Simulation summary

compound	space group	case	measured	theory	remark	result
orthorhombic AuK3H4O4	Imm2	-	-	GGA-PBEsol	-	density 4.085 g cm⁻³; mean nearest-neighbor separation 1.505 Å; cell parameter a 3.806 Å; cell length b 7.313 Å; cell length c 11.17 Å; mean K-site bond distance (CN = 10) 2.748 Å
indium monotelluride	-	two-dimensional (2D) nanosheet	-	GGA-PBEsol	doubtful	average electron effective mass 0.14 mₑ
tetragonal MoHfO5	I4mm	under 5 GPa	-	PET-OMat-S (machine-learned potential)	-	atomic volume 18.6 Å³/atom
tetragonal Hf2LaNaO6	P4/mmm	-	-	GGA-PBE	-	atomic volume 14.0 Å³/atom
orthorhombic magnesium silicon nitride	-	-	band gap = 5.6 eV (wurtzite-type superstructure, orthorhombic, powder, X-ray absorption and emission spectroscopy)	revTPSS	-	theoretical band-gap energy 4.09 eV
zinc blende aluminum phosphide	-	-	smallest direct gap = 3.62 eV (zincblende, 300 K, excitonic gap, photoluminescence)	AM05	-	theoretical minimum vertical band gap 3.281 eV
trigonal VMnP2	P-3m1	-	-	GGA-PBE	-	formation energy -0.68 eV per atom
rhombohedral Sc3Y2N5	R-3m	-2.25% (10-10) biaxial strain, out-of-plane dimension fixed	-	GGA-PBEsol	-	theoretical band-gap energy 0.00 eV
cubic Ti4CN3	Pm-3m	under 7.5 GPa	-	revPBE	-	average DOS within approximately ±0.2 eV of the Fermi level 0.378 states/eV per atom
trigonal Mo3Ti3C2N4	P-3m1	-	-	r²SCAN	-	cell parameter a 2.937 Å; cell length c 16.31 Å; density 6.968 g cm⁻³; mean nearest-neighbor separation 2.161 Å
cubic AlCo2Mo	Fm-3m	-	-	r2SCAN+rVV10	-	magnetic moment per atom 0.74 μ_B/atom
ZrSnS4	-	sheet	-	GGA-PBE	-	lowest q = 0 optical phonon frequency ν_opt (minus sign if imaginary) 28.94 1/cm
double perovskite MoMnBa2O6	Fm-3m	-	ordered moment = 3.87 μB (for Mn, in a non-collinear model, at 1.5 K, by neutron diffraction, on a powder)	GGA-PBE	-	maximum local spin moment 4.069 Bohr magnetons
cubic OsMg2H6	Fm-3m	-	-	GGA-PBEsol	-	atomic volume 8.0 Å³/atom
tetragonal Co3Rh3WNb	P-4m2	-	-	SevenNet-0 (machine-learned potential)	without LO-TO splitting	maximum zone-center phonon frequency (no LO-TO splitting) 194 1/cm
CuPt-ordered Ga0.5Al0.5As	-	-	-	GGA-PBE	-	theoretical minimum vertical band gap 0.673 eV
trigonal InCu3	P-3m1	under 6 GPa	-	LDA	-	volumetric strain -4.274 %
monoclinic CrCu2AgO4	C2/c	-	-	r²SCAN	-	maximum local spin moment 1.680 Bohr magnetons
rhombohedral GaIn2ScO6	R3	biaxial ε_∥ = -1.5%, (0001) plane	-	GGA-PBE	-	cell parameter a 5.310 Å; cell length c 14.57 Å; density 6.163 g cm⁻³; mean nearest-neighbor separation 2.033 Å; shortest bond length from O to its first coordination sphere 1.970 Å; first-shell O bond distance (max.) 2.292 Å
monoclinic Nb2ZnCdSe7	C2	-	-	GGA-PBE	-	atomic volume 28.4 Å³/atom
trigonal LiAg2Cl2Br	P3m1	-	-	revPBE	-	theoretical minimum vertical band gap 1.976 eV
orthorhombic TiSnPb2O6	Pmm2	-	-	GGA-PBEsol	-	average electron effective mass 0.60 mₑ
tetragonal GaIn2Cu3Se6	P-4m2	biaxial ε_∥ = -0.5%, (001) plane	-	revPBE+D3(BJ)	-	energy relative to the unstrained structure 0.244 meV per atom; mean biaxial stress (tension positive) -0.334 GPa
orthorhombic Al2YLaO6	Imm2	-3% strain applied along the [001] axis	-	GGA-PBEsol	-	energy relative to the unstrained structure 10.64 meV per atom; σ_uniaxial (tensile > 0) -10.66 GPa
monoclinic ordered Sn0.5Si0.5O2	C2/m	biaxial ε_∥ = -1%, (100) plane	-	GGA-PBEsol	-	atomic volume 18.9 Å³/atom
SrTiO3	Amm2	-0.8% uniaxial strain along [100]	-	GGA-PBEsol	-	energy relative to the unstrained structure 0.761 meV per atom; σ_uniaxial (tensile > 0) -2.330 GPa
monoclinic Al8In2P5Sb5	Cm	+1.5% strain applied along the [010] axis	-	PBE+D3	-	orientationally averaged effective hole mass (harmonic average) 0.332 mₑ
CdHgSSe	R3m	+2.4% uniaxial strain along [0001]	-	GGA-PBEsol	-	atomic volume 27.1 Å³/atom
tetragonal Al2InN3	I-4m2	-	-	GGA-PBEsol	-	theoretical minimum vertical band gap 1.721 eV
trigonal GaInSSe	P3m1	biaxial ε_∥ = +3%, (0001) plane	-	GLLB-SC	-	theoretical band-gap energy 0.75 eV
hexagonal close-packed strontium	-	-	Sr (Fm-3m): bulk modulus = 12 GPa	rev-vdW-DF2	-	K_0 12 GPa
trigonal ordered Na0.5Li0.5O	P3m1	-	-	GGA-PBEsol	-	density 2.472 g cm⁻³; mean nearest-neighbor separation 1.893 Å; cell parameter a 3.459 Å; cell length c 8.026 Å; average O-site bond length (first coordination sphere) 1.546 Å